Simulation summary

Q: What does DFT (r2SCAN) give for wurtzite indium phosphide ([0001]–[1-100] shear strain: +2.25%)?
A: The mean electron effective mass is 0.08 m_e.
In experiments on InP (P63mc), the electron mass is 0.078 m_e (nanostructure, along c, magneto-photoluminescence up to 29 T).